Simulation summary

1. monoclinic ordered PtSi0.75Ge0.25 [Pm]: PBE mean distance from Si to its 8 nearest neighbours 2.648 Å, mean distance from Ge to its 8 nearest neighbours 2.689 Å
2. rock-salt strontium telluride [Fm-3m], (1 1 0) facet, film thickness 11.7 Å: vdW-DF calculated smallest direct gap 1.580 eV; vs expt.: bulk SrTe (Fm-3m): smallest direct gap 3.6 eV (optical spectroscopy)
3. SnGe3Si2N8 [Pm]: PBE lattice constant a 8.046 Å, lattice constant b 3.095 Å, lattice constant c 8.133 Å
4. trigonal ordered W0.5Mo0.5STe [P3m1], neutral vacant tungsten site, relative to the pure elements, supercell of 24 atoms: LAK (remark: doubtful: it includes the strain energy of another functional's geometry) defect formation energy 3.12 eV
5. orthorhombic WTa [Cmmm], (0 1 0) facet, film thickness 6.9 Å: WC (remark: doubtful: it includes the strain energy of another functional's geometry) surface energy 3.09 J/m2
6. trigonal AlWN2 [P3m1], (11-20) facet, film thickness 8.9 Å: AM05 (remark: doubtful: it includes the strain energy of another functional's geometry) surface energy 1.51 J/m2
7. monoclinic Zn2HgBeTe4 [Pm], neutral vacant beryllium site, supercell size: 32 atoms: PBEsol mean outward shift of the defect site's first shell of neighbours -0.021 Å, largest shift of a host atom 0.161 Å
8. ordered Zr0.5Ti0.5Si, (100)-oriented film, ca. 10 Å thick, in the ordered crystal's own setting, outermost Zr sites occupied by Hf: PBE density of states within about 0.2 eV of the Fermi level 0.564 states/eV per atom
9. trigonal PtPdTe2Se2 [P3m1], neutral vacant platinum site, supercell size: 24 atoms: PBEsol mean outward shift of the defect site's first shell of neighbours 0.099 Å, largest shift of a host atom 0.206 Å
10. trigonal ordered In0.5Ga0.5Sb [P3m1]: PBEsol lattice constant a 4.444 Å, lattice constant c 7.337 Å, density 5.665 g/cm³, mean distance to the nearest neighbour 2.694 Å, shortest distance between two atoms 2.655 Å
11. rhombohedral ZnScInO4 [R3m], (11-20) facet, film thickness 6.8 Å: r2SCAN electron affinity 3.32 eV
12. monoclinic TiZr2Hf3N6 [P2/m]: PET-OMat-S (machine-learned potential) energy of formation -1.79 eV/atom
13. tetragonal ordered Ta0.5Nb0.5S4 [P422]: WC volume 18.3 Å³/atom
14. hexagonal SnKP [P63mc], neutral vacant tin site, relative to the pure elements, supercell of 24 atoms: LDA (remark: doubtful: it includes the strain energy of another functional's geometry) defect formation energy 2.85 eV
15. orthorhombic InSc2N3 [Immm], carbon on the nitrogen site (site 1 of 2), 1 out of 15: LDA (remark: doubtful: it includes the strain energy of another functional's geometry) substitution energy 4.32 eV
16. LiSn [P2/m], (110) surface, 5.4 Å film: PBE (remark: doubtful) density of states within about 0.2 eV of the Fermi level 0.401 states/eV per atom
17. rhombohedral ordered Mg0.5Zn0.5O [R-3m], (11-20) facet, film thickness 7.5 Å: PBE electron affinity 3.41 eV
18. trigonal ordered ZnS0.75Se0.25 [P3m1], (11-20) facet, film thickness 3.8 Å: PBEsol electron affinity 3.17 eV
19. monoclinic OsSbSe [P21/c], (1 0 0) facet, film thickness 11.7 Å: PBEsol surface energy 1.36 J/m2
20. In4GaSb5 [Imm2]: PET-MAD-S 1.6 (machine-learned potential) energy of formation -0.23 eV/atom
21. SnPbBr4, two-dimensional crystal: HSEsol electron affinity 4.23 eV
22. rhombohedral ordered Sn0.25Si0.75 [R-3m], neutral vacant silicon site (next to 1 Si and 3 Sn), Si-rich limit, 32-atom supercell: LDA (remark: doubtful: it includes the strain energy of another functional's geometry) defect formation energy 1.48 eV
23. trigonal Sn4TaS10 [P-3m1], neutral vacant sulfur site (site 3 of 5), relative to the pure elements, supercell of 45 atoms: optB88-vdW defect formation energy 2.10 eV
24. rhombohedral Al2GaYO6 [R32]: r2SCAN calculated band gap 3.35 eV
25. MnP-type cobalt monophosphide: SevenNet-l3i5 (machine-learned potential) volume 11.4 Å³/atom; vs expt.: volume 11.66 Å³/atom (diffraction)
26. monoclinic BiSb3Te6 [Cm], scandium on the antimony site (site 2 of 3), 1 out of 9: r2SCAN calculated widest gap near the Fermi level 0.489 eV, calculated gap between filled and empty levels 0.489 eV; vs expt.: undoped BiSb3Te6 (alloy, R-3m): band gap 0.17 eV (FTIR absorption edge)
27. MoRu [P-6m2], (11-20) surface, 6.8 Å film: r2SCAN surface energy 2.81 J/m2
28. monoclinic SnTiSe4 [P2/m], bismuth on the tin site, 1 out of 4: LDA density of states within about 0.4 eV of the Fermi level 0.344 states/eV per atom
29. trigonal MoSeTe [P-3m1], two-dimensional crystal, 4 monolayers: HSE06@PBE electron affinity 4.14 eV
30. tetragonal zinc sulfide [P42/mnm], neutral interstitial hydrogen atom, supercell size: 32 atoms: PBEsol largest shift of a host atom 0.732 Å
31. monoclinic Bi3Zn2Ba4Sb [Cm]: PET-OMAD-S (machine-learned potential) bulk modulus 29 GPa
32. ferroelectric lithium niobate: PBEsol (remark: doubtful) mean electron mass 1.34 m_e